Simulation summary

MACE-MPA-0 (machine-learned potential) predicts that CeNaO₂ (I4₁/amd) (remark: without LO-TO splitting) has a highest Γ-point phonon frequency of 296 cm-1.
DFT-PBEsol predicts that O₄TiZr (P4̄m2) has a crystallographic density Dx of 5.427 g cm⁻³, a mean nearest-neighbour distance of 1.982 Å, a lattice parameter along the a axis of 3.478 Å, a cell length c of 5.138 Å and a ⟨dNN⟩ (Ti site, 4-fold coordination) of 1.955 Å. Experimentally, O4TiZr (orthorhombic, Pbcn) has a density of 5.06 g/cm³.
r2SCAN+rVV10 gives TaTe₄W (P6̄m2) an electronic density of states near the Fermi level (within about 0.2 eV) of 0.477 states/eV per atom.
PET-MAD-S 1.6 (machine-learned potential) predicts that CdCs₂F₆Hg (Fm3̄m) has a cell volume per atom of 19 Å³/atom.
SevenNet-l3i5 (machine-learned potential) gives CoRu₇ (P4/mmm) (+1.6% uniaxial strain parallel to [001]) a total energy per atom referenced to zero strain of 1.604 meV atom⁻¹ and an axial stress under uniaxial loading (tensile positive) of 2.447 GPa.
PBE+U gives Sc3Fe2O7 (Cm) a cell volume per atom of 12 Å³/atom.
DFT-PBEsol predicts that TaV₂ Laves phase (Fd3̄m) (+1.6% uniaxial strain parallel to [111]) has a lattice parameter along the a axis of 7.059 Å, a crystallographic density Dx of 10.69 g cm⁻³, a mean nearest-neighbour distance of 2.626 Å, a shortest bond length from Ta to its first coordination sphere of 2.907 Å, a d_max from Ta to its first coordination shell of 3.100 Å and an avg. transverse strain εT of -0.655 %. When unstrained TaV2 (MgCu2 type, Fd-3m) is measured, a = 7.16 Å (neutron diffraction).
DFT-PBEsol predicts that O₆ScSn₂Ta (Fm3̄m) has a cell volume per atom of 13 Å³/atom.
DFT-PBEsol predicts that Fe2CoNi (P4mm) (+3% uniaxial strain along [110]) has a total magnetic moment per atom of 1.9 μ_B/atom.
DFT (LDA) gives Bi₂MnTe₄ (R3̄m) (-3% equibiaxial strain in (0001)) a largest atomic spin magnetic moment of 4.563 μB. As measured, unstrained Bi2MnTe4 (R-3m) has an ordered moment of 4.04 μB (for Mn, 10 K, neutron powder diffraction).
revPBE predicts that AgCa₂Sn (Amm2) (+1.2% equibiaxial strain in (100)) has a cell volume per atom of 30 Å³/atom.
BLYP predicts that CN₃V₄ (Cmmm) (in the Nb₄CN₃ lattice) has an electronic density of states near the Fermi level (within about 0.2 eV) of 0.981 states/eV per atom.
DFT (LDA) gives GeHf₂SiTe₈ (Pmmm) an electronic density of states near the Fermi level (within about 0.4 eV) of 0.643 states/eV per atom.
DFT-PBEsol gives AgGa₂Li (Fm3̄m) a lowest ω_opt(Γ) (< 0 if imaginary) of 123.4 cm-1.
DFT-PBEsol gives S (P3₂21) a polycrystalline shear modulus in the Voigt-Reuss-Hill approximation of 8.48 GPa, a Young's modulus (Voigt–Reuss–Hill average) of 21.66 GPa, an elastic stiffness constant C11 of 13.97 GPa, an elastic stiffness constant C12 of 5.79 GPa and an elastic stiffness constant C13 of 10.96 GPa. When S (Fddd) is measured, the Young's modulus is 19.5 GPa. When S (amorphous, glassy) is measured, the shear modulus is 2.1 GPa (273 K).
MACE-MPA-0 (machine-learned potential) predicts that Al₃GdNi (I4mm) has a bulk elastic modulus of 84 GPa.